Experimentally, ZrN (Fm-3m) has a volume of 11.99 Å³/atom (diffraction). Calculations on ZrN in P-62m with OFR2 yield a cell volume per atom of 13.0 Å³ per atom.
Calculations on AgPdY2 in P4/mmm, no. 123 (+1% (110) biaxial strain) with PBEsol yield a cell volume per atom of 22.1 Å³ per atom.
Calculations on Mg4Na2Cs2SbAs3 in I4mm, no. 107 (-3.6% (001) biaxial strain) with WC yield a cell volume per atom of 28.7 Å³ per atom.
Calculations on CrTe2 (chromium ditelluride) in P6_3/mmc, no. 194 with r²SCAN+rVV10 (remark: not the ground state; doubtful) yield a cell volume per atom of 24.7 Å³ per atom.
With PBEsol, we obtain for Cd2SeTe in P4/nmm a cell volume per atom of 24.6 Å³ per atom.
With HSE06, we obtain for CuZn4 in I4/mmm, no. 139 a cell volume per atom of 14.2 Å³ per atom.
Calculations on Ti2Ge in I4/mcm, no. 140 with PET-MAD-S 1.6 (machine-learned potential) yield a cell volume per atom of 16.2 Å³ per atom.
Calculations on GaCu2BTe4 in I-4, no. 82 (uniaxial strain ∥ [100]: +0.5%) with PBEsol yield a cell volume per atom of 23.9 Å³ per atom.
Calculations on In3Ga4P7 in R3m with PET-OMat-S+D3(BJ) (machine-learned potential) yield a cell volume per atom of 22.5 Å³ per atom.
Calculations on RhNiY in P-6m2, no. 187 with LDA yield a cell volume per atom of 17.2 Å³ per atom.
Calculations on AlPdAgZr in F-43m, no. 216 with r²SCAN+SOC yield a cell volume per atom of 17.2 Å³ per atom.
Calculations on Ti5C2N3 in P-6m2, no. 187 with LAK yield a cell volume per atom of 10.4 Å³ per atom.
With r²SCAN, we obtain for GaAgMgSe2S in P1, no. 1 a cell volume per atom of 24.2 Å³ per atom.
With PET-OMAD-S (machine-learned potential), we obtain for B2 CuY a cell volume per atom of 20.1 Å³ per atom.
With PET-OMAD-S (machine-learned potential), we obtain for PtNiMo2Ti8 in I4/mmm, no. 139 (+1.5% (100) biaxial strain) a cell volume per atom of 15.4 Å³ per atom.
With PET-OMat-S (machine-learned potential), we obtain for WSi2C3 in Imm2, no. 44 a cell volume per atom of 11.4 Å³ per atom.